Calculated properties

Al6P3AsSb2 in Pm, no. 6; SevenNet-0 (machine-learned potential); ΔHf: -0.42 eV atom⁻¹
B1 InSb, +1.5% biaxial strain in the (001) plane; SevenNet-l3i5 (machine-learned potential) (remark: without LO-TO splitting); ω_max(Γ): 61 cm-1; vs measured: unstrained InSb (zincblende, F-43m): highest zone-centre phonon = 179.6 cm⁻¹ (300 K, polarized micro-Raman)
W2MoS5Se, sheet, +1% uniaxial strain along a shortest lattice vector, other dimensions held; PBEsol (remark: doubtful); ionisation energy: 5.84 eV
TiNbCN in R3m, no. 160; PET-OMAD-S (machine-learned potential); volume per atom: 10.2 Å^3/atom
InAlP2 in P-4m2, no. 115; MS2; volume per atom: 22.9 Å^3/atom
MoSTe in R3m; PBE+D3(BJ); volume per atom: 20.1 Å^3/atom
W2Al5N7 in P-6m2, on the lattice of W2Mo5N7; r²SCAN; density of electronic states g(E) within roughly 0.4 eV on either side of the Fermi level: 0.090 states/eV per atom
Sr3ScFeO6 in R-3c, no. 167; r²SCAN; maximum spin magnetic moment on a single atom: 4.060 μB
MgSnO2 in Imma, no. 74; HSE06@PBE; calculated electronic band gap: 2.43 eV
NaAuBr2 in R-3m, no. 166, at 0.5 GPa; PBEsol; CBM effective mass: 0.24 m₀
rutile GeO2; PBEsol; volume per atom: 9.4 Å^3/atom; vs measured: volume = 9.26 Å³/atom (diffraction)
Ge2STe in Cm, no. 8, -2% biaxial strain in the (100) plane; PBEsol; direction-averaged hole mass mh (harmonic mean): 0.376 m₀; strain-induced change in total energy: 6.058 meV per atom; mean biaxial stress (tension positive): -2.160 GPa
ScAlN2 in P3m1, at 16 GPa; PBE; volume per atom: 11.0 Å^3/atom
Hg3Zn3S5Se in P3m1, no. 156, +1% biaxial strain in the (0001) plane; PBEsol; strain along the (0001) plane normal: -0.722 %
GeSe2, sheet; PBEsol; work function φ: 5.54 eV
Zn3Pb5O8 in Imm2; SevenNet-0 (machine-learned potential) (remark: doubtful: it relaxed to a cell whose proportions differ from the given one's by over 8%); lowest zone-center optical phonon frequency (negative if imaginary): 10.62 cm-1
GaScBN3 in P3m1, on the lattice of GaAlBN3; PBE; calculated electronic band gap: 2.61 eV
β-NaS in P63/mmc, no. 194, -1% uniaxial strain along [0001]; PBE; lowest zone-center optical phonon frequency (negative if imaginary): 68.12 cm-1
WMoSe4 in P-3m1, no. 164, at 6 GPa; rev-vdW-DF2; direction-averaged hole mass mh (harmonic mean): 0.801 m₀
Ni2RuCuAl2 in P-4m2, at 5 GPa; PBE; density of electronic states g(E) within roughly 0.2 eV on either side of the Fermi level: 0.869 states/eV per atom
1T-HfSe2 in P-3m1, -0.5% biaxial strain in the (0001) plane; PBE+D3(BJ); strain-induced change in total energy: 0.748 meV per atom; mean biaxial stress (tension positive): -0.722 GPa
HfZr3N4 in C2/m, -1% uniaxial strain along [100]; PET-MAD-S 1.6 (machine-learned potential); strain-induced change in total energy: 0.969 meV per atom; uniaxial stress (tension positive): -2.576 GPa
L12 Ni3Fe, -1% biaxial strain in the (001) plane; EAM (force field); volume per atom: 11.0 Å^3/atom; vs measured: unstrained Ni3Fe (Pm-3m): volume = 11.14 Å³/atom (diffraction)
In3GaP3As in Pmm2, no. 25, -1.2% biaxial strain in the (001) plane; PBEsol; strain-induced change in total energy: 2.280 meV per atom; mean biaxial stress (tension positive): -1.171 GPa
Ni-diopside (CaNiSi2O6), +2% uniaxial strain along [001]; PBE+U; maximum spin magnetic moment on a single atom: 1.763 μB
Sn3GeSe8 in P-3m1, no. 164; PET-MAD-S 1.6+D3(BJ) (machine-learned potential); volume per atom: 25.3 Å^3/atom
AgCu2Ga in F-43m, no. 216; PBE; volume per atom: 14.4 Å^3/atom
InGa4Al3Sb8 in R3m, no. 160, at 2 GPa; PBEsol; volume per atom: 28.5 Å^3/atom
CeHf3Si4 in Pm, no. 6, -1% uniaxial strain along [100]; r²SCAN; calculated electronic band gap: 0.00 eV
LiBiO3 in R-3c, no. 167; PBE; volume per atom: 12.4 Å^3/atom
Hg2Zn2S3Se in P3m1, no. 156; r²SCAN; ΔHf: -0.55 eV atom⁻¹
valentinite (Sb2O3); PBEsol; volume per atom: 16.3 Å^3/atom; vs measured: volume = 16.56 Å³/atom (diffraction)